Computed values

Q: What does r2SCAN meta-GGA give for Mg$_{4}$VO$_{5}$ (space group C2/m, #12)?
A: The shear elastic modulus is 129 GPa and the tensile modulus is 310 GPa.

Experiment gives LaVO4 (P21/c) a highest zone-centre phonon of 882 cm⁻¹ (single crystal, polarized Raman).
Q: What does HSE06 hybrid DFT give for tetragonal LaVO$_{4}$ (space group I4$_{1}$/amd, #141)?
A: The highest Γ-point phonon frequency without LO–TO splitting (HSE06) is 909 cm-1, the HSE06 I$_{IR}$ of the most intense line is 2900 km/mol per formula unit, the HSE06 total integrated infrared absorption intensity per unit volume is 67.77 km/mol per Å³, the HSE06-calculated ratio of the strongest infrared line's strength to the summed strength of all lines is 47 % and the frequency ω of the mode with the highest IR intensity at the HSE06 level is 783 cm-1.

Q: What does G0W0@r2SCAN give for Ba$_{5}$Si$_{8}$O$_{21}$ (space group C2/c, #15) (start: r²SCAN, carriers: holes) (remark: or more)?
A: The m$_{h}$* (G0W0, heaviest direction) is 50 m_e.

Q: What does r2SCAN meta-GGA give for ordered Cd$_{0.2}$Zn$_{0.8}$Se (space group I-4, #82)?
A: The density is 5.36 g/cm3, the energy relative to competing phases is 5 meV per atom and the cohesion energy is 2.79 eV per atom.